First-principles data

* BaSi2O5 [Cmce, No. 64]: DFT (r2SCAN) average volume per atom 11.2 Å³ per atom; vs observed: BaSi2O5 (Pnma): volume = 15.05 Å³/atom (diffraction)